| compound | space group | case | measured | theory | remark | E_vac − E_CBM [eV] |
|---|---|---|---|---|---|---|
| WMoS4 | - | Se atom occupying a S lattice site (Se_S) (next to 1 Mo and 2 W) in a sheet, 1-in-24 replacement | - | HSE06 | doubtful | 3.8 |
| (11-20) InAlN2 surface | No. 156 | 8.3 Å thick film | - | HSE06@PBE | - | 4.0 |
| (0 1 0) Zn5S2SeTe2 surface | No. 44 | 8.2 Å thick film | - | PBE | - | 3.8 |
| (0 0 1) B1 YN surface | - | 9.8 Å thick film | - | WC | - | 2.7 |
| (1 1 0) rock-salt CaTe surface | - | 20.0 Å thick film | CaTe (Fm-3m): electron affinity = 3.53 eV (temperature dependence of conductivity and thermionic emission) | r²SCAN | - | 2.8 |
| (0 1 0) beta-Mn2V2O7 surface | - | 8.5 Å thick film | Mn2V2O7 (phase not stated): electron affinity = 3.9 eV (intrinsically n-doped film, UPS and optical gap) | LDA | - | 5.0 |
| (0 0 1) KH surface | No. 225 | 16.8 Å thick film | - | revPBE | doubtful: the cell, or its vacuum, may be too small for this result | 0.8 |
| (1 0 0) SnGeO4 surface | No. 65 | 6.5 Å thick film | - | HSE06@PBE | - | 6.8 |
| (0 1 0) Cu2GeSe3 surface | No. 9 | 17.9 Å thick film | - | LDA | - | 4.9 |
| HgZnS2 | P3m1 | (11-20) surface, 7.9 Å film | - | PBE | - | 4.3 |
| (1 1 0) zinc-blende CdS surface | No. 216 | 16.7 Å thick film | CdS (P63mc): electron affinity = 4.5 eV (approximate value) | PW91 | - | 4.7 |
| (11-20) Al2AsBi surface | No. 156 | 10.7 Å thick film | - | PBE+D3 | - | 3.8 |
| (0 1 0) HfTiO4 surface | No. 18 | 5.1 Å thick film | - | r²SCAN | - | 3.7 |
| Pd2TeSe2S | - | nanosheet | - | PBEsol | doubtful | 4.1 |
| (0 1 0) AlNbO4 surface | No. 65 | 6.6 Å thick film | - | PBE | - | 4.2 |
| ScAlN2 | - | (11-20)-oriented film, approximately 8 Å thick, {110} in cubic notation, with indium replacing the outermost aluminum | - | PW91 | - | 3.4 |
| ilmenite-type ZnSnO3 | R-3 | (0001) surface, 19.1 Å film | - | PBE | - | 5.3 |
| (0001) beta-Si3N4 surface | No. 176 | 4.4 Å thick film | Si3N4 (amorphous): electron affinity = 2.1 eV | PW91 | - | 4.7 |
| (1 1 0) Cs2Ga2Br3Cl3 surface | No. 42 | 15.0 Å thick film | - | r²SCAN | - | 4.5 |
| Nb2O5 | Pmmn | (010) surface, 6.4 Å film | Nb2O5 (phase not stated): electron affinity = 4.33 eV | LDA | - | 4.2 |
| PdPtTe2 | R3m | (11-20) surface, 4.0 Å film | - | PBE | - | 5.0 |
| (10-11) ilmenite-type LiNbO3 surface | - | 4.3 Å thick film | LiNbO3 (R3c): electron affinity = 1.5 eV | HSE06@PBE | - | 3.2 |
| (1 1 0) HfSiO4 surface | No. 216 | 11.7 Å thick film | - | LDA | - | 5.1 |
| (11-20) BaYbPBr surface | No. 160 | 6.7 Å thick film | - | HSEsol | 4f levels left out | 2.2 |